{"formula": "Zn3Sb2", "sg": "Pn-3m, no. 224", "case": "under 4 GPa", "xc": "DFT-PBE", "cell volume per atom [Å³/atom]": 23.8}
{"formula": "SnWO5", "sg": "Amm2", "xc": "DFT-r2SCAN", "remark": "doubtful: the gap is so narrow that the bands may be inverted", "conduction-band effective mass [m_0]": 0.30}
{"formula": "karrooite (MgTi2O5)", "sg": "Cmcm", "case": "+3% biaxial strain in the (001) plane", "lab value": "unstrained MgTi2O5 (Cmcm): volume = 11.37 Å³/atom (diffraction)", "xc": "DFT-PBE", "cell volume per atom [Å³/atom]": 12.1}
{"formula": "Sc2HgS2Te2", "sg": "R3m, no. 160", "xc": "PBE+D3(BJ)", "calculated energy gap [eV]": 0.22}